Calculated properties

At the PBE+D3(BJ) level, AlGaO3 (R-3c) shows a calculated band gap of 3.12 eV. In experiments on AlGaO3 (alloy, R-3c), the band gap is 6.45 eV (film, XPS energy-loss onset).
According to DFT-HSE06, WHfS3Se (P3m1) has a calculated band gap of 0.00 eV.
According to DFT-PBEsol, In5NAs4 (I-4m2) has a calculated band gap of 0.00 eV.
At the DFT-PBE level, an isolated sheet of GeSb2S4 (remark: doubtful: the gap is so narrow that the bands may be crossed or inverted) shows a calculated band gap of 0.13 eV.
At the mBJ level, GaAl3N4 (P3m1) shows a calculated band gap of 4.39 eV. As measured, GaAl3N4 (alloy, P63mc) has a band gap of 5.2 eV (film, doped, 295 K, photoluminescence).
At the GW (G0W0 from PBE) level, SnCaO3 (R3m) (16 GPa) shows a calculated band gap of 4.97 eV. As measured, SnCaO3 (Pnma) at ambient pressure has a band gap of 4.6 eV (powder, diffuse reflectance).
According to PBE+D4, cubic InP (F-43m) ((001) plane strained biaxially by +2%, remaining dimensions unchanged) has a calculated band gap of 0.35 eV. Experiment gives unstrained InP (F-43m) a band gap of 1.41 eV (direct).
At the PBEsol0 level, MoWSTe3 (P3m1) (-1% isotropic strain within the (0001) plane) shows a calculated band gap of 1.45 eV.
At the DFT-HSE06 level, alpha-PbF2 (Pnma) shows a calculated band gap of 5.65 eV. As measured, PbF2 (cubic, Fm-3m) has a band gap of 5.0 eV.
According to DFT-PBEsol, SnCaF4 (R-3m) has a calculated band gap of 3.32 eV.
According to DFT-HSE06, SbBP2 (P-4m2) has a calculated band gap of 0.00 eV.
At the DFT-PBE level, Cu3AgCo4 (I4/mmm) (+2.4% axial strain in the [001] direction) shows a calculated band gap of 0.00 eV.
At the HSE06@PBE level, AlBi3O6 (R3) shows a calculated band gap of 3.47 eV.
At the GW (G0W0 from PBEsol) level, FeRuS4 (P2/m) (+0.5% isotropic strain within the (010) plane) shows a calculated band gap of 0.60 eV.
At the DFT-HSE06 level, cubic perovskite SnPbO3 (initialized in Pm-3m symmetry) shows a calculated band gap of 2.69 eV. Experiment gives SnPbO3 (Fd-3m) a band gap of 2.8 eV (powder, UV-vis diffuse reflectance).
At the DFT-HSE06 level, an isolated sheet of Sn2TiSe6 (uniaxial Δa/a0 = -3%, with a the shortest lattice vector) (remark: doubtful: the result may owe much to the strain of another method's geometry) shows a calculated band gap of 0.00 eV.
According to r2SCAN+D3(BJ), ZrHfSe2Te2 (P2/m) (-2.4% axial strain in the [001] direction) has a calculated band gap of 0.00 eV.
At the DFT-r2SCAN level, TiSnPb2O6 (P4/mmm) (12 GPa) shows a calculated band gap of 2.15 eV.
According to DFT-PBEsol, Mg4AsI5 (P-62m) has a calculated band gap of 1.07 eV.
According to GW (G0W0 from PBE), cubic AlN (F-43m) (+0.8% isotropic strain within the (001) plane) has a calculated band gap of 4.54 eV. When unstrained AlN (zincblende, F-43m) is measured, the band gap is 5.4 eV (0 K).
At the HSE06+D3(BJ) level, AgRbS (P4/nmm) shows a calculated band gap of 1.73 eV.
According to DFT (LDA), TlZnScC2 (P-4m2) (15 GPa) has a calculated band gap of 0.00 eV.
According to MS2, Ni2CoPtB2 (Fmm2) has a calculated band gap of 0.00 eV.
According to HSE06@PBE, Zn3CdS4 (P3m1) has a calculated band gap of 2.69 eV. When Cd0.25Zn0.75S (alloy, P63mc) is measured, the band gap is 3.2 eV (film, optical absorption).